{"formula": "AgBiCu2Se4", "sg": "Fmm2", "xc": "DFT-PBEsol", "volume [Å³/atom]": 24}
{"formula": "Ge2Ni2Pd", "sg": "Pm", "xc": "r2SCAN+rVV10", "volume [Å³/atom]": 13}
{"formula": "Ti3PdNi3P4", "sg": "Pm", "xc": "DFT-PBEsol", "volume [Å³/atom]": 13}
{"formula": "F2O3Te2", "sg": "P-1", "xc": "PET-OMAD-S+D3(BJ) (machine-learned potential)", "volume [Å³/atom]": 13}
{"formula": "CeGe3Ir", "sg": "I4mm", "xc": "PET-OMat-S (machine-learned potential)", "volume [Å³/atom]": 20}
{"formula": "HfZrW2Ag2", "sg": "Imma", "xc": "DFT-r2SCAN", "volume [Å³/atom]": 18}
{"formula": "MgNiGa", "sg": "P-62m", "xc": "r2SCAN-L", "volume [Å³/atom]": 14}
{"formula": "AlInN2", "sg": "P3m1", "xc": "DFT-PBEsol", "volume [Å³/atom]": 13}
{"formula": "S5Sc4Se", "sg": "C2/m", "xc": "SevenNet-0 (machine-learned potential)", "volume [Å³/atom]": 23}
{"formula": "Hf2Se8SnZr", "sg": "C2/m", "xc": "r2SCAN+rVV10", "volume [Å³/atom]": 26}
{"formula": "Sc2NiAl", "sg": "P4/mmm", "xc": "SevenNet-0 (machine-learned potential)", "volume [Å³/atom]": 18}
{"formula": "AlP3Si", "sg": "Pnma", "xc": "PET-OMAD-S (machine-learned potential)", "volume [Å³/atom]": 17, "experiment": "volume 17.61 Å³/atom (diffraction)"}
{"formula": "Nb4O15Sr5", "sg": "P-3m1", "xc": "DFT-HSE06", "volume [Å³/atom]": 13, "experiment": "Nb4O15Sr5 (P-3c1): volume 13.30 Å³/atom (293 K, diffraction)"}
{"formula": "Hg3Mg6S2Te8Zn", "sg": "Cm", "xc": "PET-MAD-S 1.6+D3(BJ) (machine-learned potential)", "volume [Å³/atom]": 31}
{"formula": "Ba2CdO2S2Zn", "sg": "P3m1", "xc": "DFT-r2SCAN", "volume [Å³/atom]": 23}
{"formula": "O8SiSn3", "sg": "P3", "xc": "DFT-r2SCAN", "volume [Å³/atom]": 22}
{"formula": "GeNi4Y", "sg": "Cmmm", "xc": "SG4", "volume [Å³/atom]": 14}
{"formula": "Gd2Ni8SiGe", "sg": "Immm", "xc": "MACE-MPA-0 (machine-learned potential)", "volume [Å³/atom]": 14}
{"formula": "CGaTi2", "sg": "R-3m", "xc": "DFT-PBEsol", "volume [Å³/atom]": 13}
{"formula": "cesium peroxide (CsO)", "sg": "Cmce", "xc": "r2SCAN+D4", "volume [Å³/atom]": 26, "experiment": "CsO (Immm): volume 26.11 Å³/atom (diffraction)"}
{"formula": "Ag7Au4MgPt4", "sg": "R3m", "xc": "DFT-r2SCAN", "volume [Å³/atom]": 17}
{"formula": "NiZn5", "sg": "Amm2", "xc": "DFT-HSE06", "volume [Å³/atom]": 14}
{"formula": "YScVAsO8", "sg": "I-4m2", "xc": "DFT-PBEsol", "volume [Å³/atom]": 12}
{"formula": "Fe4Ga4Y3", "sg": "I-43m", "xc": "PET-OMat-S (machine-learned potential)", "volume [Å³/atom]": 18}